First-principles data

| Formula | Symmetry | System | measured | Method | Remark | Net magnetic moment [μB/atom] |
|---|---|---|---|---|---|---|
| MnCoO2 | I41/amd, no. 141 | - | - | GGA-PBE | - | 1.70 |
| CuGaCr4S8 | F-43m | - | - | rSCAN | - | 0.86 |
| Mn6SiSnC2 | P4/mmm, no. 123 | constrained to the Mn6GaSnC2 lattice | - | DFT-LDA | - | 0.55 |
| CuCoNbO4 | P4122, no. 91 | - | - | r2SCAN meta-GGA | - | 0.21 |
| AuCrO2 | C2/m | - | - | r2SCAN meta-GGA | - | 0.00 |
| Ti2VCo3Si3 | Amm2, no. 38 | - | - | GGA-PBE | - | 0.13 |
| MnTi2O4 | I-4m2, no. 119 | constrained to the MnCr2O4 lattice | - | DFT-LDA | - | 0.09 |
| Cu3Au-type VPt3 | - | - | saturation moment per atom = 0.0253 μB (Cu3Au type, atomically ordered) | SCAN | - | 0.38 |
| Sr2MnO4 | I4/mmm | - | - | SCAN | - | 0.43 |
| Fe6GaBi | P-6m2, no. 187 | spin-polarized, FM | - | GGA-PBE | - | 1.78 |
| Li2Mn3B2 | Pbam, no. 55 | - | - | GGA-PBE | - | 0.86 |
| MnFePtNi | Pmmm, no. 47 | - | - | r2SCAN meta-GGA | - | 2.02 |
| Fe5Pt3 | Cmmm, no. 65 | constrained to the Fe5Co3 lattice | - | GGA-PBE | - | 1.73 |
| TiVO4 | Pnc2, no. 30 | (100) biaxial strain, ε = -1.2% | - | GGA-PBEsol | - | 0.17 |
| Li3V6O13 | C2/m, no. 12 | - | - | PBE+U | - | 0.32 |
| CoPtPdZn | Pmm2, no. 25 | - | - | GGA-PBE | - | 0.59 |
| Mn3Fe3Ni4 | P4/mmm, no. 123 | +1.2% uniaxial strain parallel to [110] | - | GGA-PBEsol | doubtful | 0.96 |
| Fe2CoNiB4 | Pm, no. 6 | (001) biaxial strain, ε = +2% | - | GGA-PBE | - | 0.14 |
| Mg2PrCu9 | P63/mmc, no. 194 | - | - | r2SCAN+D3(BJ) | - | 0.03 |
| Mn2SeTe | P3m1, no. 156 | - | - | LAK | not the ground state | 2.50 |
| Cs4CoGe2O7 | P-1 | - | - | PBE+U | - | 0.21 |
| Co3Au3Sn2 | R3m, no. 160 | at 6 GPa | - | DFT-LDA | - | 0.40 |
| FeCoPtNi | Pmmm, no. 47 | (001) biaxial strain, ε = -1.6% | unstrained Fe0.25Co0.25Ni0.25Pt0.25 (alloy, Fm-3m): saturation moment per atom = 1.464 μB (magnetization isotherm at 50 K) | SCAN | - | 1.52 |
| SmOs3Pb2 | P6/mmm | at 3 GPa | - | GGA-PBEsol | - | 0.82 |
| TaCrN2 | P-6, no. 174 | - | - | GGA-PBEsol | - | 0.28 |
| Ni2MnGa | I4/mmm | - | Ni2MnGa (phase not stated): saturation moment per atom = 1.04 μB (ground-state moment) | GGA-PBEsol | - | 1.01 |
| antiferrodistortive EuTiO3 | - | (001) biaxial strain, ε = +2.4% | unstrained EuTiO3 (I4/mcm): saturation moment per atom = 1.386 μB (powder, in a saturating field, 1.3 K, saturation magnetisation above 1.4 T) | HSEsol | - | 1.40 |
| La2MnCoSi2 | P-4m2, no. 115 | - | - | GGA-PBE | - | 0.15 |
| MnPSe3 | R-3, no. 148 | - | - | DFT-LDA | not the ground state | 0.90 |
| SnVS3Se | P3m1 | at 6 GPa | - | PBE+D3(BJ) | - | 0.08 |
| HfVN2 | P4/mmm, no. 123 | -3.6% uniaxial deformation along [100], cell otherwise fixed | - | DFT-LDA | not the ground state | 0.00 |
| H12CuSnN2O6 | P-1 | +3% biaxial strain in the (100) plane, other dimensions held | - | r2SCAN+D3(BJ) | - | 0.05 |